Calculated properties

Task: estimate the HSE06 result for Cd1 O6 Zn5 (C222).
Answer: theoretical band gap 2.0 eV

Task: estimate the r2SCAN result for BaAgIn2Ge (Imm2) (remark: doubtful: it relaxed to a cell whose proportions differ from the given one's by over 8%).
Answer: density of states within about 0.2 eV of the Fermi level 0.246 states/eV per atom, Drude plasma energy (mean over directions) 3.823 eV and resistivity times mean free path, ρλ (mean over directions) 25.92 10⁻¹⁶ Ω m²

Task: estimate the optB86b-vdW result for ordered Sn<sub>0.25</sub>Si<sub>0.75</sub> (Pmma) (under uniaxial strain of -3% in the [001] direction, other dimensions fixed).
Answer: density of states within about 0.2 eV of the Fermi level 0.114 states/eV per atom

Q: What does AM05 give for Zn2GeO4 (I-42m)?
A: The volume is 13 Å³ per atom.
Measurements on Zn2GeO4 (R-3) find a volume of 13.41 Å³/atom (diffraction).

Task: estimate the HSE06 result for AlGeSb (P-3m1).
Answer: volume 28 Å³ per atom

Q: What does RPA@r²SCAN give for CaVB4 (P6/mmm)?
A: The energy of formation is -0.4 eV per atom.

Task: estimate the r2SCAN result for Ge1 Si2 (Imma) (ε_[010] = -0.5%, uniaxial).
Answer: lattice constant a 3.898 Å, lattice constant b 11.63 Å, lattice constant c 5.518 Å, density 3.420 g/cm³, mean distance to the nearest neighbour 2.365 Å and shortest distance from Ge to its first shell of neighbours 2.397 Å

Q: What does PBEsol give for In1 Li1 Pd1 Zr1 (F-43m) (remark: doubtful)?
A: The mean electronic relative permittivity is 21.48 and the long-wavelength refractive index (mean over directions) is 4.634.

Q: What does PBEsol give for ordered Mg<sub>2</sub>Ta<sub>0.5</sub>Nb<sub>0.5</sub>N<sub>3</sub> (Cm) (5 GPa)?
A: The theoretical band gap is 1.7 eV.

Task: estimate the PET-MAD-S 1.6+D3(BJ) (machine-learned potential) result for N1 O2 (Im-3) (2 GPa).
Answer: lowest optical phonon at the zone centre (negative if imaginary) 76.90 cm⁻¹

Task: estimate the r2SCAN result for MgZnPbSnS4 (P2/m) (+1.2% uniaxial strain along [010]).
Answer: volume 21 Å³ per atom

Task: estimate the LDA result for Cl6 K1 Mg1 P1 (P312) (biaxial ε<sub>∥</sub> = +1.2%, (10-10) plane).
Answer: volume 26 Å³ per atom

Q: What does r²SCAN+D3(BJ) give for Bi1 I2 La1 O2 (P4mm)?
A: The volume is 26 Å³ per atom.

Q: What does r2SCAN give for Pt2 Sc1 Y1 (Amm2)?
A: The energy of formation is -1.3 eV per atom.

Task: estimate the GLLB-SC result for chalcopyrite Ga<sub>0.5</sub>Al<sub>0.5</sub>N (biaxial ε<sub>∥</sub> = +2.4%, (100) plane).
Answer: theoretical band gap 4.3 eV

Task: estimate the r2SCAN result for Hf1 Mo1 S3 Te1 (P3m1) (remark: doubtful: it includes the strain energy of another functional's geometry).
Answer: energy of formation -1.1 eV per atom

Task: estimate the rev-vdW-DF2 result for Al1 B1 N2 (Cm).
Answer: volume 9 Å³ per atom

Q: What does r2SCAN give for Ag1 Ba1 In1 Pd1 (R3m)?
A: The resistivity at 300 K is 21 μΩ cm.

Task: estimate the HSE06+D3(BJ) result for H2 In1 S2 Tl1 (P-1).
Answer: energy of formation -0.3 eV per atom

Q: What does r2SCAN give for Ag2 Mg1 S4 Si1 (P-42m)?
A: The elastic Debye temperature is 267.3 K.

Q: What does SevenNet-l3i5 (machine-learned potential) give for O4 Rb2 Te1 (I4/mmm) (remark: without LO-TO splitting)?
A: The top optical phonon is 674 cm⁻¹.

Task: estimate the PET-MAD-S 1.6 (machine-learned potential) result for FrPtF6 (R-3m) (+1% biaxial strain in the (0001) plane) (remark: doubtful: it relaxed to a cell whose proportions differ from the given one's by over 8%).
Answer: volume 19 Å³ per atom

Q: What does HSE06 give for As1 Bi1 Sc2 (P6<sub>3</sub>/mmc) (1.5 GPa)?
A: The density of states within about 0.2 eV of the Fermi level is 0.174 states/eV per atom.

Q: What does PBEsol give for MgGdCu2 (Fm-3m)?
A: The elastic constant C12 is 58.67 GPa, the elastic constant C44 is 20.07 GPa, the largest spin moment on one atom is 7.051 μB, the Poisson's ratio (Hill average) is 0.368, the longitudinal speed of sound in a polycrystal is 3.813 km/s and the transverse speed of sound in a polycrystal is 1.744 km/s.